Calculated properties

formula  space group  case  experimental value  theory  remark  result
YAlO3  Pnma  (100) surface, 5.3 Å film  -  HSE06@PBE  -  ionization potential (IP) 7.02 eV
Hf₂ZrS₃Se₃  -  neutral S_Se defect (next to 1 Hf and 2 Zr) in a sheet, 27 atoms/cell  -  HSE  -  EA 4.86 eV
Ba₂ZrPbO₆  I4/m, no. 87  N_O defect (4-fold site), x_N = 16.7%  -  vdW-DF-C09  -  theoretical widest DOS gap near the Fermi level E_F 0.873 eV; theoretical energy of the lowest unoccupied state relative to the highest occupied state 0.000 eV
hcp Ag  P63/mmc  (10-10) surface, 12.4 Å film  -  GGA-PBEsol  doubtful  DOS near E_F (about ±0.2 eV) 0.297 states/eV per atom
TaPO₅  P4/nmm, no. 129  -  -  WC  -  electron effective mass m* 0.86 m_0
D022 VPd₃  I4/mmm, no. 139  W_V defect, x_W = 20%  -  GGA-PBEsol  -  DOS near E_F (about ±0.4 eV) 0.823 states/eV per atom; spin polarisation of the electronic states near the Fermi level 22.36 %; cell spin magnetic moment 2.357 μ_B; largest local spin magnetic moment μ_spin 0.589 μ_B
IrPtSi₂  Pmn2₁, no. 31  Bi_Si defect (site 1 of 2), 1 out of 16  -  GGA-PBE  -  DOS near E_F (about ±0.4 eV) 0.188 states/eV per atom
Zr₆AlSn  Pm3̄, no. 200  Zn_Al defect, 1 out of 4  -  r²SCAN  -  substitution energy 0.62 eV
(110) rock salt TlBr surface  Fm3̄m, no. 225  13.9 Å thick  -  PW91  doubtful: it includes the strain energy of another functional's geometry  γ_surf 0.12 J/m2
Sc₂TiSiO₇  Cm, no. 8  -  -  HSE  -  theoretical band gap 5.88 eV
SnZnSeTe  R3m, no. 160  neutral Vac_Zn defect, pure-element reservoirs, 28-atom supercell  -  PBE+D3(BJ)  -  formation energy 0.72 eV
GaTe  R3m, no. 160  sheet, 2 ML  -  LDA  -  cleavage energy E_cl 0.17 J/m2
(112̄0) ordered Sn₀.₇₅Si₀.₂₅ surface  P3m1, no. 156  slab thickness 6.6 Å, H-passivated  -  GGA-PBEsol  -  ionization potential (IP) 4.99 eV
(110) rutile-type SiO₂ surface  -  5.9 Å thick  bulk SiO2 (P42/mnm): optical gap 8.75 eV (single crystal, 290 K, optical absorption threshold)  HSE06@PBE  -  theoretical minimum direct band gap 6.170 eV
Hf2TiCN2  P-3m1  (10-10) surface, 11.0 Å film  -  GGA-PBE  -  nearest-neighbor distance averaged over all atoms 2.117 Å; height difference between the highest and lowest nuclei in the film 9.801 Å; smallest interatomic separation 1.920 Å
Pb₅SnO₆  Pm, no. 6  -  -  rVV10  -  atomic volume 20.4 Å3/atom